monoclinic GdCOB (Cm) was studied in rev-vdW-DF2, where its theoretical band gap equals 3.34 eV.
Within mBJ, DyAs (Fm-3m) (on the r2SCAN structure) (remark: 4f levels left out) is found to have a theoretical band gap of 0.00 eV.
orthorhombic Sr2Si5N8 (Pmn2_1) was studied in r²SCAN, where its formation energy per atom equals -1.39 eV/atom.
rock-salt lanthanum phosphide (on the r2SCAN structure) was studied in r2SCAN with independent particles and HSE06's gap, where absorption reaches 1 per μm (remark: by direct transitions alone, 0.38 eV above the indirect gap), where its theoretical optical bandgap (Eg^opt) equals 0.53 eV.
Within HSE06, delta-cesium lead iodide is found to have a cell parameter a of 10.695 angstrom, a unit cell dimension b of 4.850 angstrom and a cell parameter along the c axis of 18.163 angstrom. In the lab, it shows a = 8.864, b = 12.484, c = 8.578 Å (295 K, diffraction, on the paper's own axes).
Within RPBE, aluminum arsenide is found to have a bulk elastic modulus of 64 GPa. In the lab, AlAs (F-43m) shows a bulk modulus of 78.1 GPa.
Within r2SCAN+rVV10, RbTiO(AsO4) (Pna21) is found to have a cell parameter a of 13.208 angstrom, a unit cell dimension b of 6.670 angstrom and a cell parameter along the c axis of 10.711 angstrom. In the lab, RbTiO(AsO4) (Pna21) shows a = 13.26, b = 6.677, c = 10.766 Å (295 K, diffraction, on the paper's own axes).
Within vdW-DF2, orthorhombic osmium diantimonide (Pnnm) is found to have a cell parameter a of 6.159 angstrom, a unit cell dimension b of 6.982 angstrom and a cell parameter along the c axis of 3.412 angstrom. Experiment gives it a = 5.941, b = 6.687, c = 3.211 Å (diffraction, on the paper's own axes).
Within vdW-DF3-opt2, orthorhombic Cs2CuNbSe4 (Fddd) is found to have a cell parameter a of 5.779 angstrom, a unit cell dimension b of 14.386 angstrom and a cell parameter along the c axis of 25.109 angstrom. In experiments on Cs2CuNbSe4 (Fddd), a = 5.804, b = 14.486, c = 25.418 Å (293 K, X-ray diffraction, on the paper's own axes).
Within RPBE, CrB-type scandium monosilicide (Cmcm) is found to have a cell parameter a of 4.030 angstrom, a unit cell dimension b of 9.987 angstrom and a cell parameter along the c axis of 3.694 angstrom. When ScSi (Cmcm) is measured, a = 3.988, b = 9.882, c = 3.659 Å (powder, experimental cell quoted from ICSD 42946, on the paper's own axes).
Within LAK, CsCl-type TmZn is found to have a cell parameter a of 3.549 angstrom. Measurements on it find a = 3.514 Å (diffraction).
Within LAK, orthorhombic holmium cobaltite (remark: 4f levels left out) is found to have a theoretical smallest direct band-gap energy Eg,dir of 1.50 eV.
orthorhombic lead hafnate (Pbam) was studied in r2SCANh, where its ion-clamped dielectric constant equals 5.23.
Within RPBE, hexagonal vanadium disilicide is found to have a V spin magnetic moment ms of 0.00 μ_B.
orthorhombic Cs2ZnGe3Se8 (P2_12_12_1) was studied in PBE+D3, where its formation energy per atom equals -0.64 eV/atom.
monticellite (CaMgSiO4) (Pnma) was studied in PBEsol, where its cell parameter a equals 11.074 angstrom, its unit cell dimension b equals 6.353 angstrom and its cell parameter along the c axis equals 4.820 angstrom. Experiment gives it a = 11.105, b = 6.381, c = 4.821 Å (diffraction, on the paper's own axes).
orthorhombic BaGd2ZnO5 (Pnma) was studied in HSEsol, where its ion-clamped dielectric constant equals 4.15.
defect chalcopyrite ZnGa2Se4 (I-4) (on the r2SCAN structure) was studied in HSE06, where its theoretical band gap equals 2.52 eV. Measurements on it find a band gap of 2.2 eV (defect chalcopyrite, 298 K, approximate).
Within r2SCANh, karelianite (vanadium sesquioxide) (remark: in its own antiferromagnetic order) is found to have a total magnetic moment per atom of 0.00 μB/atom.
Within OFR2, half-Heusler HfCoSb (F-43m) is found to have a cell volume per atom of 18.0 Å³ per atom.
CaFeSi2O6 (C2/c) was studied in vdW-DF-cx, where its C33 equals 198 GPa, its C44 equals 56.3 GPa and its C66 equals 64.2 GPa.
beta′-Ni2TiAl was studied in revTPSS, where its cell volume per atom equals 12.4 Å³ per atom.
titanium nitride was studied in vdW-DF-cx, where its cell volume per atom equals 9.3 Å³ per atom. Experimentally, it has a volume of 9.49 Å³/atom (diffraction).
BiCu3S3 (P212121) was studied in SCAN, where its theoretical band gap equals 0.82 eV. Measurements on it find an optical gap of 1.45 eV (approximate value).